Computed values

RuIr2Zn9 in P63/mmc, (0001) surface
functional: r2SCAN
surface formation energy: 1.1 J m⁻²

(0 0 1) R-MnO₂ surface, on: anion
functional: r2SCAN+U
energy of adsorption Ead of H bound to an anion: -2.19 eV

SiC in #58
functional: DD-RSH-CAM
computed Eg^dir − Eg (DD-RSH-CAM): 0.46 eV

Ti₂CuCs₃O₆ in #1
functional: r2SCAN
shear modulus: 9 GPa
Young's modulus of elasticity: 22 GPa

CuLiSi₂B₁₂ in #7
functional: r2SCAN
r2SCAN full-QHA average linear CTE at 300 K: 6.0 ppm/K
degree of cancellation of the positive thermal expansivity contribution by negative-γ phonon modes at T = 300 K (r2SCAN meta-GGA): 0.00 %

GaLa₃C in #62
functional: r2SCAN
shear modulus: 29 GPa
Young's modulus of elasticity: 75 GPa

NbKTe₂ in #194
functional: r2SCAN+rVV10
B0: 49 GPa

TbNiGe in Pnma
functional: r2SCAN
remark: 4f moments left out
total magnetic moment per atom: 0.0 μB/atom

CdSc22TcSe24S24 in P1, (011) surface
functional: r2SCAN
surface formation energy: 0.2 J m⁻²

Co₅FeHf₂B₂ in #127, elements: metals
functional: r2SCAN
formation energy of the most stable exchange antisite pair: 0.98 eV

(3 1 1) AgCu₄Th surface in #216
functional: the study of adsorption in BEEF-vdW (on RPBE's structures)
BEEF-vdW error estimate for E_ads(C): 0.31 eV

Tl23Cu8RuBr48 in P-1
functional: r2SCAN+U+rVV10
shear modulus: 8 GPa
Young's modulus of elasticity: 22 GPa

BiTlS₂ in #166
functional: HSE06
computed energy gap: 0.8 eV
experiment: band gap = 0.4 eV

AuNbTaC in #166
functional: r2SCAN
V/N: 15 Å3/atom

NiBa₄O₆ in #167, neutral O vacancy
functional: r2SCAN+rVV10
M_tot(with vacancy) − M_tot(pristine): 0.00 μB

Zn3Al6SiP4Se8 in I-4
functional: r2SCAN
shear modulus: 36 GPa
Young's modulus of elasticity: 91 GPa

AlLaN₂ in #152
functional: HSE06
computed minimum direct band gap: 3.93 eV

Y2Te2O7 in P2/c
functional: r2SCAN
B0: 67 GPa

Co₅Ge in #189
functional: r2SCAN
V/N: 11 Å3/atom

Ta₁₃C₁₂Sb₂ in #164
functional: r2SCAN
V/N: 13 Å3/atom

SnMg₂GeN₄ in #82
functional: r2SCAN
B0: 147 GPa

(11-20) TaMgAs₂ surface in #194
functional: r2SCAN
work function: 4.6 eV

2H-MoTe₂
functional: r2SCAN+rVV10
computed minimum direct band gap: 1.09 eV
computed band-gap energy (incl. SOC): 0.85 eV
experiment: smallest direct gap = 1.06 eV (roughly, as the A exciton's energy, at an unstated temperature, by spectroscopic ellipsometry, on exfoliated multilayer flakes), band gap = 0.86 eV (2H, 300 K, near-infrared transmission in diamond anvil cell)

AlIn₆As₇ in #146
functional: the study of doping limits (r2SCAN+rVV10, against HSE06's band edges)
p-type doping limit relative to the valence band maximum: -0.43 eV
n-type doping limit (E_CBM − EF): -0.97 eV